MACE-MPA-0 (machine-learned potential) run on orthorhombic Mg1 O4 Zn3 (Amm2, No. 38) finished: energy of formation = -1.84 eV/atom
rev-vdW-DF2 run on (101̄0) hexagonal Ag1 Ge1 Sc1 surface (P6̄2m, No. 189), film thickness 3.9 Å finished: density of states within about 0.2 eV of the Fermi level = 1.014 states/eV per atom
r2SCAN run on Bi2 Br3 Cl3, 2D sheet finished: mean distance to the nearest neighbour = 2.781 Å, height between the outermost atoms = 3.405 Å, lattice constant a = 7.132 Å, lattice constant b = 12.38 Å, mean distance from Br to its 2 nearest neighbours = 2.878 Å, mean distance from Cl to its 2 nearest neighbours = 2.741 Å
PBE run on (001) monoclinic Al2 Ga2 Ge1 O8 surface (C2/m, No. 12), film thickness 22.9 Å finished: ionization energy = 6.65 eV
PBEsol run on cubic Ga3 In5 Ir4 (P4̄3m, No. 215), neutral Ga-on-In antisite defect (Ga_In) (site 3 of 3), 48-atom simulation cell, with respect to the elemental phases finished: defect formation energy = -0.67 eV
PBEsol run on orthorhombic B2 Co1 Fe1 (Pmc2₁, No. 26) finished: volume = 7.6 Å³/atom
HSE06@PBE run on monoclinic Pt1 S4 Sn1 (C2/m, No. 12), 2D sheet, 2-layer finished: calculated band gap = 1.84 eV
PBE run on (110) tetragonal Fe1 Mn1 V2 surface (P4/mmm, No. 123), film thickness 8.0 Å (remark: doubtful) finished: work function = 4.68 eV
PBEsol+D3 run on (112̄0) rhombohedral Al3 As1 Ga2 Sb4 surface (R3m, No. 160), film thickness 4.3 Å finished: electron affinity = 3.60 eV
PBE run on rhombohedral Ge1 N4 Si2 (R3m, No. 160) finished: calculated widest gap near the Fermi level = 2.499 eV, calculated gap between filled and empty levels = 2.499 eV
PBE run on (112̄0) hexagonal Na1 Nb1 O2 surface (P6₃/mmc, No. 194), film thickness 6.0 Å finished: work function = 2.64 eV
r2SCAN+D3(BJ) run on trigonal Ga4 S1 Se1 Te2 (P3m1, No. 156) finished: calculated band gap = 0.56 eV
PET-MAD-S 1.6+D3(BJ) (machine-learned potential) run on monoclinic In1 N2 Sc1 (C2/m, No. 12) finished: volume = 11.8 Å³/atom
r2SCAN run on (110) chalcopyrite MgSiAs₂ surface (I4̄2d, No. 122), film thickness 12.6 Å finished: electron affinity = 4.31 eV
LDA run on Re (P63/mmc) finished: density of states within about 0.4 eV of the Fermi level = 0.740 states/eV per atom
LAK run on tetragonal Al1 Si3 W2 (P4mm, No. 99), substitutional Sn impurity at the Si site (Sn_Si) (next to 4 Al, 1 Si and 5 W), 1 of 12 replaced finished: density of states within about 0.4 eV of the Fermi level = 0.312 states/eV per atom
PW91 run on B33 ZrNi (Cmcm, No. 63) finished: volume = 16.7 Å³/atom; vs measured: volume = 16.65 Å³/atom (diffraction)
PBE run on (100) orthorhombic B4 Co2 Mo1 surface (Immm, No. 71), film thickness 7.6 Å finished: density of states within about 0.2 eV of the Fermi level = 0.528 states/eV per atom
r2SCAN run on (0001) hexagonal Al1 Rh3 surface (P6₃/mmc, No. 194), film thickness 4.3 Å (remark: doubtful) finished: density of states within about 0.2 eV of the Fermi level = 1.335 states/eV per atom
PBEsol run on (001) orthorhombic W₂C surface, film thickness 5.2 Å finished: mean distance to the nearest neighbour = 2.050 Å, distance between the film's outermost nuclei = 3.502 Å, shortest distance between two atoms = 2.049 Å
MACE-MPA-0 (machine-learned potential) run on InAl2P3 (P3m1), Zn substituting for Al (site 1 of 2), 1 in 8 finished: substitution energy = 0.58 eV
PBEsol run on Ge7Si5 (R3), P substituting for Si (site 1 of 5), 1 in 10 finished: substitution energy = 0.29 eV
r2SCAN run on (001) α-Ti₃O₅ surface, film thickness 14.9 Å finished: net moment = 0.11 μB/atom
PBEsol run on (100) tetragonal F1 La1 Te1 surface (P4/nmm, No. 129), film thickness 4.3 Å finished: surface energy = 0.44 J/m2
PBE run on orthorhombic KNbO₃, neutral H interstitial defect (Hᵢ), 30-atom simulation cell, with respect to the elemental phases (remark: doubtful: it includes the strain energy of another functional's geometry) finished: defect formation energy = 0.62 eV
PBEsol run on tetragonal Ba4 O12 Sn1 Zr3 (P4/mmm, No. 123), neutral missing Zr atom (V_Zr) (site 1 of 2), 40 atoms per supercell finished: net spin moment of the cell = 3.907 μB, largest spin moment on one atom = 0.492 μB
r2SCAN run on Y3AlO6 (R3) finished: lattice constant a = 5.540 Å, lattice constant c = 14.23 Å, density = 5.133 g/cm³, mean distance to the nearest neighbour = 2.033 Å, mean distance from Y to its 6 nearest neighbours = 2.289 Å
PET-OMAD-S+D3(BJ) (machine-learned potential) run on (100) orthorhombic S1 Se2 Zn3 surface (Cmc2₁, No. 36), film thickness 17.6 Å finished: surface energy = 0.64 J/m2
PBE run on orthorhombic B2 Co1 Fe3 (Fmm2, No. 42) finished: lattice constant a = 4.211 Å, lattice constant b = 7.085 Å, lattice constant c = 7.147 Å
LDA run on rhombohedral Ge1 Sb2 Se2 Te2 (R3m, No. 160) (remark: doubtful: the gap is so narrow that the bands may be inverted) finished: hole mass (harmonic mean over directions) = 0.928 m_e
PBE+D3(BJ) run on rhombohedral Hf3 Se5 Te1 (R3, No. 146) (remark: without LO-TO splitting) finished: top optical phonon = 215 cm-1
PBEsol run on trigonal N3 Ti2 Zr1 (P3̄m1, No. 164), neutral missing Zr atom (V_Zr), 24-atom simulation cell, with respect to the elemental phases finished: defect formation energy = 3.19 eV